Computed values

Q: What does HSE give for CsI₃Tl₂ in Immm?
A: The computed Eg^dir is 2.83 eV.

Task: estimate the HSE result for CuBS2 in Pna21.
Answer: computed Eg^dir 3.50 eV
In experiments on CuBS2 (I-42d), the band gap is 3.61 eV (powder, UV-Vis diffuse reflectance).

Q: What does PBE0 give for CaHgO₂ in R3̄m?
A: The computed Eg^dir is 5.02 eV and the density is 6.49 g cm⁻³.

Task: estimate the HSE result for AlF₆LiZn in P3̄1c.
Answer: computed Eg^dir 8.60 eV

Task: estimate the r²SCAN result for Ca₂N₃P in Cmc2₁.
Answer: computed Eg^dir 2.95 eV

Task: estimate the HSE result for BeTe in F-43m.
Answer: computed Eg^dir 4.47 eV
Measurements on BeTe (F-43m) find a smallest direct gap of 4.1 eV (zinc blende, 300 K, optical reflection).

Q: What does HSE give for Be₉H₄O₇ in I4̄m2?
A: The computed Eg^dir is 7.38 eV.

Task: estimate the HSE result for vacancy-ordered double perovskite Cs2PdBr6 in Fm-3m.
Answer: computed Eg^dir 1.51 eV

Task: estimate the HSE result for O₄SnZr in Cmmm.
Answer: computed Eg^dir 3.89 eV

Q: What does HSE give for AlCOSc in R3̄m?
A: The computed Eg^dir is 0.77 eV.

Q: What does HSE06+D3 give for S₄SnZr in P2/m?
A: The computed Eg^dir is 1.37 eV, the density is 4.31 g cm⁻³ and the decomposition energy (negative if stable) is 74 meV/atom.

Task: estimate the HSE result for AgCl₄CuZn in I4̄.
Answer: computed Eg^dir 3.05 eV

Task: estimate the r²SCAN+U result for K₃MnO₄ in I4̄2m.
Answer: computed Eg^dir 2.45 eV

Task: estimate the HSE result for InTiSBr5 in P-1.
Answer: computed Eg^dir 2.69 eV

Task: estimate the HSE result for ClISn in Pnma.
Answer: computed Eg^dir 3.15 eV

Task: estimate the HSE result for K4Na5Lu9O18 in P31m.
Answer: computed Eg^dir 5.45 eV